Simulation summary

[r2SCAN] SrCa3Ge2 (Pmc21): Eg (r2SCAN, no SOC) = 0.70 eV
[r2SCAN] rhombohedral F6GeLi2Zn (R3): Eg (r2SCAN, no SOC) = 4.28 eV
[r2SCAN] monoclinic C10H14ClNO3 (P2_1): Eg (r2SCAN, no SOC) = 3.84 eV
[r2SCAN] monoclinic NaCuHfS3 (sodium copper hafnium sulfide) (P2_1/m): Eg (r2SCAN, no SOC) = 0.62 eV; vs observed: NaCuHfS3 (Pnma): band gap 1.5 eV (powder, diffuse reflectance)
[r2SCAN] Na2SrSnS4 (R3c): Eg (r2SCAN, no SOC) = 2.77 eV; vs observed: band gap 3.12 eV (powder, optical absorption edge)
[r2SCAN] orthorhombic C4H14GaN (Pnma): Eg (r2SCAN, no SOC) = 5.87 eV
[r2SCAN] monoclinic LaP2Se6Tl (P2_1/c): Eg (r2SCAN, no SOC) = 2.09 eV
[r2SCAN] trigonal Br6CsSbSr (P312): Eg (r2SCAN, no SOC) = 3.31 eV
[r2SCAN] monoclinic CaHfO5Si (C2/c): Eg (r2SCAN, no SOC) = 5.59 eV
[r2SCAN] triclinic Ge2O5Sr (P-1): Eg (r2SCAN, no SOC) = 3.21 eV
[r2SCAN] monoclinic Na2PbOsO6 (sodium lead osmium oxide) (C2/m): Eg (r2SCAN, no SOC) = 0.07 eV
[r2SCAN] InBS2 (R-3m): Eg (r2SCAN, no SOC) = 1.89 eV
[r2SCAN] monoclinic Cl3I2Tl5 (C2/m): Eg (r2SCAN, no SOC) = 2.41 eV
[r2SCAN] tetragonal Cl4Cs2I2Pd (I4/mmm): Eg (r2SCAN, no SOC) = 0.90 eV
[r2SCAN] triclinic C17H17BrO4 (P-1): Eg (r2SCAN, no SOC) = 3.02 eV
[r2SCAN] tetragonal Li2TlBr3 (lithium thallium bromide) (P-4m2): Eg (r2SCAN, no SOC) = 3.81 eV
[r2SCAN] monoclinic AuBr2I2Rb (P2_1/c): Eg (r2SCAN, no SOC) = 1.11 eV
[r2SCAN] triclinic C8H8CaO8 (P-1): Eg (r2SCAN, no SOC) = 2.38 eV
[r2SCAN] rhombohedral AsCa2I (R-3m): Eg (r2SCAN, no SOC) = 1.82 eV
[r2SCAN] orthorhombic Sr2InGaO5 (strontium indium gallium oxide) (Cmc2_1): Eg (r2SCAN, no SOC) = 2.94 eV
[r2SCAN] monoclinic C8H5CuN2O2 (P2_1/c): Eg (r2SCAN, no SOC) = 0.76 eV
[r2SCAN] tetragonal AgIn4AlTe8 (silver indium aluminum telluride) (P-42m): Eg (r2SCAN, no SOC) = 0.82 eV
[r2SCAN] monoclinic KMg2AlF8 (potassium magnesium aluminum fluoride) (C2/m): Eg (r2SCAN, no SOC) = 7.44 eV
[r2SCAN] CaBi2S4 (R-3m): Eg (r2SCAN, no SOC) = 1.56 eV
[r2SCAN] monoclinic AgClS (Cm): Eg (r2SCAN, no SOC) = 0.33 eV
[r2SCAN] Cs2CuBr5 (I4mm): Eg (r2SCAN, no SOC) = 0.42 eV
[r2SCAN] monoclinic Cs4KReO6 (cesium potassium rhenium oxide) (C2/m): Eg (r2SCAN, no SOC) = 2.63 eV
[r2SCAN] monoclinic Ba2CaSb2 (barium calcium antimonide) (P2_1/c): Eg (r2SCAN, no SOC) = 1.63 eV
[r2SCAN] tetragonal KNa2Zn2F7 (potassium sodium zinc fluoride) (I4/mmm): Eg (r2SCAN, no SOC) = 4.73 eV
[r2SCAN] monoclinic Sr2CaIn2As4 (strontium calcium indium arsenide) (C2/m): Eg (r2SCAN, no SOC) = 0.47 eV
[r2SCAN] monoclinic C6H12CaO12Zn (C2/c): Eg (r2SCAN, no SOC) = 4.67 eV
[r2SCAN] hexagonal MgS (magnesium monosulfide) (P6_3/m): Eg (r2SCAN, no SOC) = 4.20 eV